| Crystal | Space group | System | Theory | Remark | Result | experiment |
|---|---|---|---|---|---|---|
| BaSrPb | #62 | - | r2SCAN+rVV10 | - | shear modulus 16 GPa; elastic modulus 39 GPa | - |
| Np2Pt3Si4 | #63 | - | DFT-PBEsol | - | net spin moment 0.00 Bohr magnetons per atom | - |
| ZrOsBe | P-62m | - | DFT-r2SCAN | - | E_f -0.23 eV atom⁻¹ | - |
| NaGd2F7 | #5 | - | DFT-PBE | - | V/N 13.7 Å³/atom | - |
| Cs2LiYSb2 | P-4m2 | - | DFT-HSE06 | - | calculated minimum direct energy gap 2.20 eV | - |
| NaVO2 | R-3m | - | r2SCAN+rVV10 | - | E_f -2.44 eV atom⁻¹ | - |
| HfNiSi | P-62m | - | DFT-r2SCAN | - | net spin moment 0.00 Bohr magnetons per atom | - |
| vacancy-ordered double perovskite Cs2SnCl6 | - | - | DFT-HSE06 | - | calculated minimum direct energy gap 4.04 eV | optical gap = 4.4 eV (cubic vacancy-ordered perovskite, powder, optical absorption) |
| ScBO3 | #182 | - | DFT-r2SCAN | - | E_f -3.23 eV atom⁻¹ | - |
| LuPdSn | #216 | - | DFT-r2SCAN | - | E_f -0.89 eV atom⁻¹ | - |
| CsPdBr3 | #72 | - | r2SCAN+rVV10 | - | net spin moment 0.00 Bohr magnetons per atom | - |
| CrAsS | #31 | - | DFT-PBE | - | net spin moment 0.00 Bohr magnetons per atom | - |
| Ni2MnSi | Fm-3m | - | DFT-r2SCAN | - | maximum local moment m_max 3.58 μB; Js 1.10 T; abs(P(EF)) 23 %; energy advantage of parallel spin alignment over the best alternative arrangement 72 meV per magnetic atom | - |
| MnFeNbO6 | #146 | - | r2SCAN+U | - | net spin moment 0.22 Bohr magnetons per atom | - |
| BaSb2N4 | #62 | - | r2SCAN+rVV10 | - | V/N 13.8 Å³/atom | - |
| CoPd3 | #221 | double counting: fixed, kelvin: 600 | PBEsol+DMFT at 600 K with a fixed double counting, paramagnetic | - | energy gap from paramagnetic DMFT 0.0 eV; maximum single-axis long-lived local moment of the paramagnetic phase from DMFT 1.9 μB; max. local √⟨m_z²⟩ (DMFT) 2.00 μB | - |
| ThUSb2N2 | P4/nmm | - | DFT-r2SCAN | - | mass density 9.13 g/cc; energy relative to competing phases 23 meV atom⁻¹; cohesive energy per atom 5.68 eV atom⁻¹; DOS at EF 0.12 per eV per atom | - |
| TlCl3 | #12 | - | DFT-HSE06 | - | calculated band gap 3.31 eV | - |
| NbCo2IrH | #131 | - | DFT-r2SCAN | - | net spin moment 0.19 Bohr magnetons per atom | - |
| W3BP2 | Amm2 | - | DFT-PBE | - | mass density 13.03 g/cc; energy relative to competing phases 64 meV atom⁻¹; cohesive energy per atom 6.74 eV atom⁻¹; DOS at EF 0.37 per eV per atom | - |
| Mo2Ru6H3 | #164 | - | DFT-PBE | - | shear modulus 184 GPa; elastic modulus 457 GPa | - |
| K2TlLa3Se6 | #12 | - | r2SCAN+rVV10 | - | mass density 5.11 g/cc; energy relative to competing phases -1 meV atom⁻¹; cohesive energy per atom 4.70 eV atom⁻¹ | - |
| LiTbMg5 | #119 | - | DFT-r2SCAN | 4f moments left out | net spin moment 0.00 Bohr magnetons per atom | - |
| RbAg3O2 | #66 | - | DFT-r2SCAN | - | E_f -0.47 eV atom⁻¹ | - |